{"compound": "SrCaP4", "space_group": "C2", "method": "HSE", "mean atomic volume [Å^3/atom]": 22.6}
{"compound": "HI3", "space_group": "P21/m", "method": "DFT-LDA", "lowest zone-center optical phonon frequency (negative if imaginary) [cm^-1]": -408.9, "threshold energy for strong absorption (10 per micrometer) [eV]": 1.434, "R at 589 nm [%]": 35.66, "refractive index at 589 nm": 3.143, "589 nm extinction coefficient": 1.541, "refractive index at 193 nm": 2.407}
{"compound": "BaCaPd2Si2", "space_group": "P4mm", "method": "HSE", "remark": "doubtful: it includes the strain energy of another functional's geometry", "enthalpy of formation [eV per atom]": -0.68}
{"compound": "perovskite KTaO3", "system": "[110], [001] shear strain component = +1.5%", "method": "HSE", "calculated min. direct gap [eV]": 4.103, "ΔE vs. the undeformed cell [meV atom⁻¹]": 0.989, "shearing stress (τ) [GPa]": 1.651, "lab value": "unstrained KTaO3 (Pm-3m): smallest direct gap = 4.35 eV (single crystal, spectroscopic ellipsometry)"}
{"compound": "CaCdPH", "space_group": "R-3m", "method": "MACE-MPA-0+D3(BJ) (machine-learned potential)", "shear modulus (VRH average) [GPa]": 36.93, "Young's modulus (Voigt–Reuss–Hill average) [GPa]": 89.83, "stiffness matrix element C11 [GPa]": 110.2, "stiffness matrix element C12 [GPa]": 40.95, "stiffness matrix element C13 [GPa]": 25.57, "stiffness matrix element C33 [GPa]": 79.90}
{"compound": "Ru2MoNiAl4", "space_group": "P4mm", "method": "r²SCAN", "enthalpy of formation [eV per atom]": -0.55}
{"compound": "PbS2", "space_group": "P4/nmm", "method": "GGA-PBEsol", "density of states within about 0.2 eV of the Fermi energy [states/eV per atom]": 0.615}
{"compound": "Zr2Nb2Ge3", "space_group": "C2/m", "system": "+0.75% biaxial strain parallel to (001)", "method": "r²SCAN", "longest Ge–X distance (X = first-shell neighbor) [Å]": 2.996, "ε⊥ (normal to the (001) plane) [%]": -0.465}